DFT results

PBEsol gives NaPbLaBr$_6$ [P3] a formation energy of -1.71 eV per atom.

r2SCAN predicts that Ag2GeSiTe4 [Fmm2] (+2% uniaxial strain along [001]) has an energy relative to the unstrained cell of 0.949 meV/atom and a uniaxial stress, positive in tension of 0.527 GPa.

HSE03 predicts that NbTi2SiGe5 [C2] has a density of states within about 0.2 eV of the Fermi level of 0.277 states/eV per atom.

AM05 predicts that BaCaZnP$_2$ [Cmc2$_1$] (remark: doubtful: it includes the strain energy of another functional's geometry) has a formation energy of -0.97 eV per atom.

r2SCAN gives beta-elemental tin (+2.4% uniaxial strain along [001], other dimensions held) a density of states within about 0.2 eV of the Fermi level of 0.454 states/eV per atom, a mean Fermi velocity of 12.80 10⁵ m/s and a uniaxial stress, positive in tension of 1.817 GPa.

PET-MAD-S 1.6 (machine-learned potential) predicts that Ag5Cu3 [I4mm] has a shear modulus (Hill average) of 38.18 GPa, a Young's modulus (Hill average) of 101.8 GPa, an elastic constant C11 of 141.0 GPa, an elastic constant C12 of 82.27 GPa, an elastic constant C13 of 86.79 GPa and an elastic constant C33 of 119.4 GPa.

optB88-vdW gives Ti$_2$TaCu$_6$ [P6/mmm] a volume of 13.4 Å³ per atom.

WC predicts that Sc$_2$InGaN$_4$ [Imm2] (remark: doubtful: it includes the strain energy of another functional's geometry) has an energy relative to the Amm2 order of -14.16 meV/atom.

HSE06+D3 gives carbon dioxide-III (at 0.5 GPa) a volume of 14.4 Å³ per atom. As measured, CO2 (Pa-3) at ambient pressure has a volume of 14.82 Å³/atom (150 K, diffraction).

HSE06 predicts that Fe$_4$CoPd$_3$ [P4/mmm] has a density of states within about 0.2 eV of the Fermi level of 0.363 states/eV per atom, a spin polarisation near the Fermi level of -46.37 % and a largest spin moment on one atom of 3.487 μB.

TASK predicts that Li3TaS3Te [R3m] has a hole mass (harmonic mean over directions) of 2.099 m_e.

PET-MAD-S 1.6 (machine-learned potential) predicts that BaNaBiTe$_3$ [P2$_1$/m] has a formation energy of -1.07 eV per atom.

BEEF-vdW predicts that CdTl4P4Se [R3m] (+1.2% uniaxial strain along [1-100]) has an energy relative to the unstrained cell of 0.656 meV/atom and a uniaxial stress, positive in tension of 0.651 GPa.

r2SCAN gives ilmenite-type zinc tin trioxide [R-3] (+0.5% uniaxial strain along [0001]) a mean transverse strain of -0.112 %.

LDA predicts that MoNi$_3$ [Pmmn] has a density of states within about 0.2 eV of the Fermi level of 0.793 states/eV per atom.

MVS predicts that LuScMn$_4$C$_4$ [F222] (+1.2% biaxial strain in the (001) plane) has a density of states within about 0.2 eV of the Fermi level of 0.752 states/eV per atom.